First-principles data

* Sc2InBN4 (P2/m): DFT (PBEsol) volume 12.6 Å³/atom
* LaNbO4 (P-4m2), at 12 GPa: PET-OMat-S+D3(BJ) (machine-learned potential) volume 11.8 Å³/atom [measured: LaNbO4 (C2/c) at ambient pressure: volume = 13.95 Å³/atom (diffraction)]